Calculations on BaNbS3 [Pm-3m] (+1.5% biaxial strain in the (001) plane) with r2SCAN+SOC yield a volume of 23.7 Å³/atom.
With DFT-PBEsol, we obtain for ilmenite-type lithium niobate (+2.25% uniaxial strain along [1-100]) a volume of 11.1 Å³/atom. Measurements on unstrained LiNbO3 (R-3) find a volume of 11.26 Å³/atom (diffraction).
With PET-OMat-S (machine-learned potential), we obtain for BaSi$_7$P$_{10}$ [P1] (-1.6% biaxial strain in the (001) plane) a volume of 20.3 Å³/atom.
With DFT-HSE06, we obtain for Rh$_2$AgCu$_3$ [P4/mmm] (remark: doubtful) a volume of 13.7 Å³/atom.
With DFT-HSE06, we obtain for TiIr [P4/mmm] (+0.8% uniaxial strain along [110]) a volume of 14.8 Å³/atom. Experiment gives unstrained TiIr (P4/mmm) a volume of 14.74 Å³/atom (diffraction).
Calculations on Ti$_2$W$_3$Ni [C2] with DFT-r2SCAN yield a volume of 15.4 Å³/atom.
Calculations on Pd$_3$Hg$_4$ [Immm] with MACE-MPA-0 (machine-learned potential) yield a volume of 18.9 Å³/atom.
Calculations on Ti$_3$InN [Pm$\bar{3}$m] with SOGGA yield a volume of 14.2 Å³/atom.
Calculations on SrSnF$_6$ [R$\bar{3}$] with GAM yield a volume of 21.5 Å³/atom.
With DFT-r2SCAN, we obtain for RhAl3 [P63/mmc] a volume of 15.2 Å³/atom.
Calculations on NaAgI$_6$ [P$\bar{1}$] (+0.75% biaxial strain in the (001) plane) with DFT-r2SCAN yield a volume of 44.9 Å³/atom.
With GFN1-xTB (tight binding), we obtain for Ge (germanium) [C2/m] a volume of 25.8 Å³/atom. Experimentally, Ge (Fd-3m) has a volume of 22.63 Å³/atom (diffraction).
With DFT-r2SCAN, we obtain for Pt7Ge4 [Imm2] a volume of 16.3 Å³/atom.
With DFT-HSE06, we obtain for Ti4Ru2NiAl9 [P4mm] (+3% uniaxial strain along [001]) a volume of 14.9 Å³/atom.
Calculations on Ti$_3$Cu [Pm$\bar{3}$m] (-1% biaxial strain in the (110) plane) with DFT (LDA) yield a volume of 14.5 Å³/atom. Experimentally, unstrained Ti3Cu (P4/mmm) has a volume of 15.53 Å³/atom (diffraction).
Calculations on TiCu$_2$Zn [P4/mmm] with BEEF-vdW (remark: doubtful: it relaxed to a cell whose proportions differ from the given one's by over 8%) yield a volume of 14.0 Å³/atom.